Simulation summary

PET-OMat-S (machine-learned potential) predicts that tetragonal CaPtCuSi2 (space group I-4m2) has an elastic constant C44 of 53.38 GPa, a Poisson's ratio (Hill average) of 0.316, a longitudinal speed of sound in a polycrystal of 4.851 km/s, a transverse speed of sound in a polycrystal of 2.519 km/s and an elastic Debye temperature of 326.3 K.
HSE06 gives AgCuGa2O4 (space group P-6m2) (-3.6% biaxial strain in the (0001) plane) a lattice constant a of 2.882 Å, a lattice constant c of 12.05 Å, a density of 7.180 g/cm³, a mean distance to the nearest neighbour of 1.938 Å, a shortest distance from Ga to its first shell of neighbours of 1.960 Å and a longest distance from Ga to its first shell of neighbours of 1.961 Å.
PBEsol predicts that AuSi (space group Immm) (on the lattice of CuSi) has a lowest optical phonon at the zone centre (negative if imaginary) of 22.32 cm⁻¹.
SCAN gives tetragonal MoPdNi2Ge2 (space group P4mm) a density of states within about 0.2 eV of the Fermi level of 0.789 states/eV per atom.
rev-vdW-DF2 gives tetragonal SrMgZn (space group P4/nmm) a density of states within about 0.2 eV of the Fermi level of 0.691 states/eV per atom.
r2SCAN gives monoclinic Hf2Ta3NbC4 (space group C2) a density of states within about 0.4 eV of the Fermi level of 0.300 states/eV per atom, a highest zone-centre vibration of the computed cell of 702.7 cm⁻¹ and an energy of mixing from HfNb2C2 and HfTa2C2 in the Immm structure of -1.305 meV/atom.
HSE06 gives cubic barium lutetium tantalate (space group Fm-3m) a density of 8.188 g/cm³, a mean distance to the nearest neighbour of 2.206 Å and a mean distance from the Lu site to its 6 nearest neighbours of 2.202 Å.
PBEsol gives La2Rh4ZnIn5 (space group Cmmm) a shear modulus (Hill average) of 35.03 GPa, a Young's modulus (Hill average) of 94.92 GPa, a highest zone-centre vibration of the computed cell of 253.1 cm⁻¹, a Poisson's ratio (Hill average) of 0.355, a longitudinal speed of sound in a polycrystal of 4.165 km/s and a transverse speed of sound in a polycrystal of 1.975 km/s.
HSE06 gives tetragonal SrFe2S4 (space group I4/m) a formation energy of -1.08 eV/atom.
r2SCAN+D3(BJ) predicts that trigonal Ti2TaS5Se (space group P3m1) (at 6 GPa) has a change in volume of -9.821 %.
TPSS predicts that tetragonal Ti3Cu (space group I4/mmm) has a volume of 15.2 Å³/atom. When Ti3Cu (P4/mmm) is measured, the volume is 15.53 Å³/atom (diffraction).
EAM (force field) predicts that monoclinic Mg3Pd6Ag2Au (space group C2/m) (+1.6% biaxial strain in the (001) plane, other dimensions held) (remark: doubtful: it relaxed to a cell whose proportions differ from the given one's by over 8%; without LO-TO splitting) has a highest zone-center phonon frequency of 319 cm-1.
HSE06 predicts that Mg6Au2Pd (space group P-3m1) has a computed band gap of 0.00 eV.
PBEsol gives tetragonal Ba2SrZn (space group P4/mmm) a volume of 43.2 Å³/atom.
PBEsol predicts that rhombohedral La2AsTe (space group R-3m) (+1% biaxial strain in the (11-20) plane) has a lowest optical phonon at the zone centre (negative if imaginary) of 97.11 cm⁻¹.
r2SCAN gives ST12 germanium a volume of 20.9 Å³/atom. In the lab, it shows a volume of 20.45 Å³/atom (diffraction).
PBEsol+DMFT gives cubic TiAsH (space group F-43m) a computed band gap of 0.00 eV.
RPA@r2SCAN predicts that Cu3Au-type PdCu3 has a formation energy of -0.13 eV/atom.
HSE06 predicts that orthorhombic Ta6Cu3Ag (space group Amm2) has a density of states within about 0.2 eV of the Fermi level of 0.465 states/eV per atom.
PBEsol predicts that rhombohedral Hf2InS (space group R3m) has a volume of 19.5 Å³/atom.
HSE06 predicts that Cr3PtN (space group Pm-3m) has a density of states within about 0.4 eV of the Fermi level of 0.592 states/eV per atom and a highest zone-centre vibration of the computed cell of 723.2 cm⁻¹.
PBEsol gives tetragonal HfZrW2Ge2 (space group I4mm) (remark: without LO-TO splitting) a highest zone-center phonon frequency of 256 cm-1.
PBEsol predicts that Zn4SeS3F4 (space group P1) has a transverse speed of sound in a polycrystal of 1.675 km/s and an elastic Debye temperature of 203.1 K.
PBEsol predicts that SnZrI4Cl2 (space group P-1) has a bulk modulus of 13 GPa.
GFN1-xTB (tight binding) gives orthorhombic Sn2Ge5C (space group Cmm2) a volume of 22.2 Å³/atom.
r2SCAN gives C54 TiSi2 (space group Fddd) a density of states within about 0.2 eV of the Fermi level of 0.348 states/eV per atom, a Drude plasma energy (mean over directions) of 5.329 eV and a resistivity times mean free path, ρλ (mean over directions) of 11.98 10⁻¹⁶ Ω m². Experiment gives TiSi2 (Fddd) a plasma energy of 4.2 eV (optical).
r2SCAN gives AgInBr2I2 (space group P1) a mean electronic relative permittivity of 3.662 and a long-wavelength refractive index (mean over directions) of 1.913.
PBEsol predicts that tetragonal LaCu2Zn2B (space group P4/mmm) (remark: without LO-TO splitting) has a highest zone-center phonon frequency of 504 cm-1.
r2SCAN gives orthorhombic Sn2GeSiO8 (space group Cmmm) (remark: without LO-TO splitting) a highest zone-center phonon frequency of 834 cm-1.
PBEsol predicts that AgAuSn8 (space group C222) (+1% biaxial strain in the (100) plane) has a density of states within about 0.2 eV of the Fermi level of 0.458 states/eV per atom and a mean in-plane stress, positive in tension of 0.867 GPa.
PET-OMat-S+D3(BJ) (machine-learned potential) gives tetragonal KLiSe (space group P4/nmm) (at 1.5 GPa) a mean lattice thermal conductivity at 300 K of 5.691 W/(m K), a lattice thermal conductivity across the c axis at 300 K of 6.776 W/(m K), a lattice thermal conductivity along the c axis at 300 K of 3.522 W/(m K) and a mean lattice thermal conductivity at 300 K with a single isotope of each element of 6.122 W/(m K).
HSE06 predicts that tetragonal HfTiN2S (space group I4mm) (+1% biaxial strain in the (001) plane) has a volume of 18.4 Å³/atom.